How well do first-principles methods describe C17H22N2O2 (P1)?

Volume
- calculated, r²SCAN+rVV10: 8.24 Å³/atom
- measured: 8.79 Å³/atom (293 K, diffraction)